Simulation summary

ScSn3Si4 [Pm-3m], +1.5% biaxial strain in the (001) plane, other dimensions held by DFT-PBE -> calculated band gap 0.0 eV
ScNbO4 [P-4m2], on the lattice of YNbO4 by DFT-r2SCAN -> calculated band gap 2.3 eV; vs experiment: ScNbO4 (P2/c): optical gap = 4.8 eV (from a fit with excitons, not a Tauc plot, at room temperature, by diffuse reflectance, on a powder)
NiAgSi4 [P4/mmm] by WC -> calculated band gap 0.0 eV
SnGe2Si3N8 [C2] by DFT-r2SCAN -> calculated band gap 2.8 eV
ZnSiS3 [R3c], -1% uniaxial strain along [0001] by PBE+D3 -> calculated band gap 0.5 eV
wurtzite GaSb [P63mc] by DFT-HSE06 -> calculated band gap 0.3 eV; vs experiment: GaSb (P63mc): band gap = 0.84 eV (nanostructure, monochromated valence EELS onset)
GeSi2C2Sn [Cm], -0.75% biaxial strain in the (100) plane by DFT-PBEsol -> calculated band gap 0.0 eV
InGa2BN4 [P3m1] by B3LYP -> calculated band gap 2.5 eV
BaTe2 [I4/mcm] by GW (G0W0@PBE) -> calculated band gap 1.0 eV
BeSO4 [I-4], -3% uniaxial strain along [110], other dimensions held by PBE+D3(BJ) -> calculated band gap 7.1 eV
Sn2S2SeTe [P3m1], -2% biaxial strain in the (0001) plane by r2SCAN+rVV10 -> calculated band gap 0.0 eV
B20 RuSi, at 1.5 GPa by PBEsol0 (remark: doubtful: the step to a band edge, which was taken from another method's bands, may not hold here) -> calculated band gap 1.3 eV; vs experiment: RuSi (P213) at ambient pressure: band gap = 0.31 eV (activated resistivity)